| Compound | Symmetry | System | experiment | Functional | Volume per atom [Å^3/atom] |
|---|---|---|---|---|---|
| Sn2Ge3 | Cm | ε_biax = +0.75% in the (001) plane | - | GFN1-xTB (tight binding) | 27.5 |
| Sc3InN4 | C2/m | ε_biax = -1% in the (001) plane | - | GGA-PBE | 11.7 |
| Hg2SSe | P3m1 | - | - | GGA-PBE | 28.9 |
| infinite-layer CaFeO2 | P4/mmm | - | volume = 12.69 Å³/atom (diffraction) | RPBE | 12.4 |
| TiNbCo4Al2 | P-4m2 | ε_biax = -1% in the (001) plane | - | GGA-PBE | 12.8 |
| TiMn5O8 | C2/m | - | - | PBE+U | 12.0 |
| cubic calcium fluoride | - | - | volume = 13.50 Å³/atom (100 K, diffraction) | PBE+D3 | 13.9 |
| Al3AsSb2 | P3m1 | - | - | GGA-PBE | 28.3 |